{"compound": "InGaAl₂N₄", "space_group": "#111", "method": "GGA-PBEsol", "remark": "without LO-TO splitting", "highest Γ-point phonon frequency [1/cm]": 667}
{"compound": "cubic BAs", "space_group": "F-43m", "system": "-2.4% biaxial strain in the (001) plane", "method": "GFN1-xTB (tight binding)", "remark": "without LO-TO splitting", "highest Γ-point phonon frequency [1/cm]": 735, "measured": "unstrained BAs (zinc blende, F-43m): highest zone-centre phonon 697.7 cm⁻¹ (single crystal, Raman spectroscopy)"}
{"compound": "α-SnSe", "space_group": "Pnma", "system": "-0.8% biaxial strain in the (100) plane", "method": "rev-vdW-DF2", "remark": "without LO-TO splitting", "highest Γ-point phonon frequency [1/cm]": 177}
{"compound": "WS₂", "system": "atomically thin sheet, biaxial strain ε_∥ = -2%", "method": "GGA-PBEsol", "remark": "without LO-TO splitting", "highest Γ-point phonon frequency [1/cm]": 447}
{"compound": "SnGe₃O₈", "space_group": "#3", "system": "under uniaxial strain of -1% in the [001] direction", "method": "GGA-PBEsol", "remark": "without LO-TO splitting", "highest Γ-point phonon frequency [1/cm]": 771}
{"compound": "4H-Ge", "space_group": "#194", "system": "(101̄0) biaxial strain, ε = +2.25%", "method": "GFN1-xTB (tight binding)", "remark": "without LO-TO splitting", "highest Γ-point phonon frequency [1/cm]": 226, "measured": "unstrained Ge (diamond, Fd-3m): highest zone-centre phonon 300.7 cm⁻¹ (single crystal, 298 K, Raman scattering)"}
{"compound": "Ga2TeSe", "space_group": "R3m", "system": "-2.4% biaxial strain in the (0001) plane", "method": "PET-OMAD-S+D3(BJ) (machine-learned potential)", "remark": "without LO-TO splitting", "highest Γ-point phonon frequency [1/cm]": 302}
{"compound": "Hf₂ZrNiSi₄", "space_group": "#6", "method": "PET-OMat-S (machine-learned potential)", "remark": "without LO-TO splitting", "highest Γ-point phonon frequency [1/cm]": 407}
{"compound": "SrPbPBr", "space_group": "#25", "system": "at the lattice parameters of BaPbPBr", "method": "GGA-PBEsol", "remark": "without LO-TO splitting", "highest Γ-point phonon frequency [1/cm]": 260}
{"compound": "NiSi₂", "space_group": "#225", "system": "strained +0.75% in shear between [001] and [110]", "method": "LDA", "remark": "without LO-TO splitting", "highest Γ-point phonon frequency [1/cm]": 338}
{"compound": "HfTiO4", "space_group": "P4/mmm", "method": "GGA-PBEsol", "remark": "without LO-TO splitting", "highest Γ-point phonon frequency [1/cm]": 702}
{"compound": "rock-salt BaSe", "space_group": "#225", "method": "GGA-PBEsol", "remark": "without LO-TO splitting", "highest Γ-point phonon frequency [1/cm]": 109, "measured": "highest zone-centre phonon 100 cm⁻¹ (infrared reflection TO mode)"}
{"compound": "AgYO2", "space_group": "R-3m", "system": "on the lattice of KYO2", "method": "GGA-PBE", "remark": "without LO-TO splitting", "highest Γ-point phonon frequency [1/cm]": 423}
{"compound": "2H-AgInO2", "space_group": "P63/mmc", "system": "-3% biaxial strain in the (0001) plane", "method": "GGA-PBE", "remark": "without LO-TO splitting", "highest Γ-point phonon frequency [1/cm]": 618, "measured": "unstrained AgInO2 (3-layer polytype, R-3m): highest zone-centre phonon 614 cm⁻¹ (powder, Raman)"}
{"compound": "SnZnSe2", "space_group": "P4mm", "system": "on the lattice of SnZnS2", "method": "rev-vdW-DF2", "remark": "without LO-TO splitting", "highest Γ-point phonon frequency [1/cm]": 244}
{"compound": "1T-TiS₂", "system": "+2% biaxial strain in (0001), no Poisson relaxation", "method": "r2SCAN+rVV10", "remark": "without LO-TO splitting", "highest Γ-point phonon frequency [1/cm]": 360}
{"compound": "AgTaP₂", "space_group": "#166", "method": "PET-OMAD-S (machine-learned potential)", "remark": "without LO-TO splitting", "highest Γ-point phonon frequency [1/cm]": 329}
{"compound": "BaSnPb₂O₆", "space_group": "#123", "method": "MACE-MPA-0 (machine-learned potential)", "remark": "without LO-TO splitting", "highest Γ-point phonon frequency [1/cm]": 646}
{"compound": "SnSiO₄", "space_group": "#65", "system": "(010) biaxial strain, ε = +0.5%", "method": "SevenNet-l3i5 (machine-learned potential)", "remark": "without LO-TO splitting", "highest Γ-point phonon frequency [1/cm]": 792}
{"compound": "CuPt-ordered InGaSb₂", "space_group": "#160", "method": "MACE-MPA-0 (machine-learned potential)", "remark": "without LO-TO splitting", "highest Γ-point phonon frequency [1/cm]": 194}
{"compound": "Mg₂CdWSe₆", "space_group": "#44", "method": "LDA", "remark": "without LO-TO splitting", "highest Γ-point phonon frequency [1/cm]": 302}
{"compound": "Pd4HfSi", "space_group": "Pmmn", "method": "MACE-MPA-0 (machine-learned potential)", "remark": "without LO-TO splitting", "highest Γ-point phonon frequency [1/cm]": 289}
{"compound": "galena (PbS)", "space_group": "#225", "method": "PET-OMat-S (machine-learned potential)", "remark": "without LO-TO splitting", "highest Γ-point phonon frequency [1/cm]": 41, "measured": "highest zone-centre phonon 65 cm⁻¹ (at 300 K)"}
{"compound": "LiOH", "space_group": "#129", "system": "under uniaxial strain of -0.8% in the [110] direction", "method": "r2SCAN+D3(BJ)", "remark": "without LO-TO splitting", "highest Γ-point phonon frequency [1/cm]": 3857, "measured": "unstrained LiOH (P4/nmm): highest zone-centre phonon 3678 cm⁻¹ (powder, infrared absorption)"}
{"compound": "HfSTe", "system": "sheet, +1% biaxial strain in its plane", "method": "WC", "remark": "without LO-TO splitting", "highest Γ-point phonon frequency [1/cm]": 288}
{"compound": "YSc₃InN₅", "space_group": "#160", "method": "PET-OMat-S (machine-learned potential)", "remark": "without LO-TO splitting", "highest Γ-point phonon frequency [1/cm]": 610}
{"compound": "Pt₅InAl", "space_group": "#123", "method": "GGA-PBE", "remark": "without LO-TO splitting", "highest Γ-point phonon frequency [1/cm]": 359}
{"compound": "MoS₂", "system": "atomically thin sheet, biaxial strain ε_∥ = -1.2%", "method": "REBO (force field)", "remark": "without LO-TO splitting", "highest Γ-point phonon frequency [1/cm]": 505}
{"compound": "InTe", "space_group": "R3m", "system": "on the lattice of InSe", "method": "LDA", "remark": "without LO-TO splitting", "highest Γ-point phonon frequency [1/cm]": 246}
{"compound": "CdPbAs₂", "space_group": "#115", "system": "pressure: 2 GPa", "method": "PET-MAD-S 1.6 (machine-learned potential)", "remark": "without LO-TO splitting", "highest Γ-point phonon frequency [1/cm]": 210}
{"compound": "hcp Er", "method": "MACE-MPA-0 (machine-learned potential)", "remark": "not the ground state; without LO-TO splitting", "highest Γ-point phonon frequency [1/cm]": 68}
{"compound": "Mg₂SSe", "space_group": "#156", "system": "pressure: 2 GPa", "method": "GGA-PBE", "remark": "without LO-TO splitting", "highest Γ-point phonon frequency [1/cm]": 341}